MoZrS4 (molybdenum zirconium sulfide) in Cmmm by DFT-r2SCAN → a-axis lattice constant 8.497 Å, length of lattice vector b 8.583 Å, lattice constant c 3.455 Å, density 4.157 g/cm3, average nearest-neighbor distance 2.431 Å, shortest bond length from Mo to its first coordination sphere 2.396 Å
WMoNi2 in Pmm2, -0.8% biaxial strain in the (100) plane by LAK → atomic volume 13.3 Å^3/atom
LiCaP (lithium calcium phosphide) in P-62m by DFT-PBEsol (remark: doubtful) → mean electronic dielectric constant ε∞ 8.492, zero-frequency electronic refractive index (directional average) 2.914
GaAlO3 in P21, +0.75% uniaxial strain along [100] by HSE06@PBE → calculated E_gap 5.15 eV [expt.: GaAlO3 (alloy, R-3c): band gap = 6.45 eV (film, XPS energy-loss onset)]